Computed values

Task: estimate the revPBE+D3 result for orthorhombic Ba₂BiInSe₅ (space group Cmc2₁).
Answer: formation energy per atom -1.26 eV atom⁻¹

As measured, Ni2B (I4/mcm) has a formation enthalpy of -63.8 kJ/mol (tetragonal, 298 K).
Q: What does MS2 give for tetragonal Ni₂B (space group I4/mcm)?
A: The formation energy per atom is -0.19 eV atom⁻¹.

Task: estimate the vdW-DF2 result for orthorhombic SbSBr (space group Pnma).
Answer: formation energy per atom -0.49 eV atom⁻¹

Q: What does BLYP give for 3R-CuAlO₂?
A: The formation energy per atom is -2.23 eV atom⁻¹.

As measured, K2B4O7 (phase not stated) has a formation enthalpy of -796.9 kcal/mol (polycrystal, 298 K, solution calorimetry).
Q: What does PET-MAD (a learned potential that was trained on r²SCAN), at its own relaxed structure and not DFT's give for triclinic K₂B₄O₇ (space group P1̄)?
A: The formation energy per atom is -2.58 eV atom⁻¹.

Q: What does LAK give for lacunar spinel GaV4Se8 (space group F-43m)?
A: The formation energy per atom is -0.85 eV atom⁻¹.

Q: What does revPBE give for EuIn2As2 (space group P63/mmc)?
A: The formation energy per atom is -0.59 eV atom⁻¹.

Experimentally, PbSiO3 (P2/c) has a formation enthalpy of -273.83 kcal/mol (alamosite).
Q: What does r²SCAN+rVV10, corrected for spin-orbit coupling give for monoclinic PbSiO₃ (space group P2/c)?
A: The formation energy per atom is -2.35 eV atom⁻¹.

Task: estimate the r²SCAN+D3 result for Cs3Sb2I9 (space group P-3m1).
Answer: formation energy per atom -1.03 eV atom⁻¹

Task: estimate the optB88-vdW result for monoclinic Li₂In₂SiSe₆ (space group Cc).
Answer: formation energy per atom -0.77 eV atom⁻¹

Q: What does vdW-DF3-opt2 give for tetragonal Ta₅Ge₃ (space group I4/mcm)?
A: The formation energy per atom is -0.37 eV atom⁻¹.

Experiment gives BaTe (Fm-3m) a formation enthalpy of -269.6 kJ/mol.
Task: estimate the revPBE+D3 result for B1 BaTe.
Answer: formation energy per atom -1.79 eV atom⁻¹

In the lab, PbTiO3 (P4mm) shows a formation enthalpy of -286.5 kcal/mol (distorted CaTiO3 type, 298 K).
Q: What does hybrid DFT (HSE06) give for tetragonal perovskite PbTiO₃?
A: The formation energy per atom is -2.38 eV atom⁻¹.

Measurements on NbCr2 (Fd-3m) find a formation enthalpy of -5 kcal/mol, or -0.0723 eV/atom (298 K).
Q: What does SCAN give for cubic Laves phase NbCr₂?
A: The formation energy per atom is 0.15 eV atom⁻¹.

When Ni2HfAl (Fm-3m) is measured, the formation enthalpy is -232.8 kJ/mol, or -0.6032 eV/atom (high-temperature direct synthesis calorimetry).
Q: What does hybrid DFT (HSE06) give for L21 Ni₂HfAl?
A: The formation energy per atom is -0.64 eV atom⁻¹.

Q: What does DFT (r2SCAN) give for matlockite-type PbBrF?
A: The formation energy per atom is -1.86 eV atom⁻¹.